{"formula": "TaPt2", "sg": "Immm", "case": "+3.6% shear strain between [100] and [010]", "xc": "DFT (r2SCAN)", "remark": "without LO-TO splitting", "top optical phonon [cm⁻¹]": 172}
{"formula": "MnNi7", "sg": "Fm-3m", "xc": "DFT (r2SCAN)", "remark": "without LO-TO splitting", "top optical phonon [cm⁻¹]": 320}
{"formula": "Ba2Sb2O7", "sg": "C2/m", "xc": "DFT-PBEsol", "remark": "without LO-TO splitting", "top optical phonon [cm⁻¹]": 767}
{"formula": "CdNbIr2", "sg": "P4/mmm", "xc": "DFT-PBEsol", "remark": "without LO-TO splitting", "top optical phonon [cm⁻¹]": 226}
{"formula": "CdInAlSe3Te", "sg": "P1", "case": "+3.6% uniaxial strain along [100]", "xc": "DFT-PBEsol", "remark": "without LO-TO splitting", "top optical phonon [cm⁻¹]": 348}
{"formula": "ordered Hg0.2Cd0.8Se0.2Te0.8", "sg": "R3m", "case": "-0.75% biaxial strain in the (0001) plane", "xc": "Stillinger-Weber (force field)", "remark": "without LO-TO splitting", "top optical phonon [cm⁻¹]": 237}
{"formula": "InVO4", "sg": "Cmcm", "case": "+0.75% shear strain between [010] and [001]", "xc": "hybrid DFT (HSE06)", "remark": "without LO-TO splitting", "top optical phonon [cm⁻¹]": 978, "observed": "unstrained InVO4 (Cmcm): highest zone-centre phonon 918 cm⁻¹ (Raman)"}
{"formula": "ZnSnBi2", "sg": "I-42d", "case": "+1.5% uniaxial strain along [001], other dimensions held", "xc": "PET-OMat-S (machine-learned potential)", "remark": "without LO-TO splitting", "top optical phonon [cm⁻¹]": 155}
{"formula": "MgAs2O6", "sg": "P-31m", "case": "-2.4% uniaxial strain along [11-20]", "xc": "hybrid DFT (HSE06)", "remark": "without LO-TO splitting", "top optical phonon [cm⁻¹]": 786}
{"formula": "ordered MnFeHf0.5Zr0.5Si2", "sg": "C222", "case": "+1.8% shear strain between [010] and [001]", "xc": "SevenNet-0 (machine-learned potential)", "remark": "doubtful: it relaxed to a cell whose proportions differ from the given one's by over 8%; without LO-TO splitting", "top optical phonon [cm⁻¹]": 501}
{"formula": "Ti3Bi2", "sg": "R-3m", "xc": "PET-OMat-S (machine-learned potential)", "remark": "without LO-TO splitting", "top optical phonon [cm⁻¹]": 226}
{"formula": "RuAl5", "sg": "Pmmm", "xc": "DFT-PBEsol", "remark": "without LO-TO splitting", "top optical phonon [cm⁻¹]": 424}